formula & space group & system & experimental value & functional & result \\
\hline
In$_5$GaAs$_2$Sb$_4$ & P3m1, No. 156 & - & - & r²SCAN & cell volume per atom 32 Å3/atom \\
Ti2NbMoN4 & P-6m2 & - & - & r²SCAN & enthalpy of formation -1.3 eV per atom \\
GaAl$_2$P$_3$ & Imm2, No. 44 & uniaxially strained by -2% along [100] & - & PBEsol & cell volume per atom 20 Å3/atom \\
MgCN2 & R-3m & +2% biaxial strain in the (0001) plane & unstrained MgCN2 (R-3m): a = 3.273, c = 14.128 Å (powder X-ray diffraction) & r²SCAN & cell length a 3.329 Å; c lattice constant 14.04 Å; mass per unit volume 2.377 g/cm^3; mean distance to the closest neighbouring atom 1.474 Å; shortest C–neighbor distance in the first coordination shell 1.225 Å; maximum first-shell C–neighbour separation r$_{max}$ 1.225 Å \\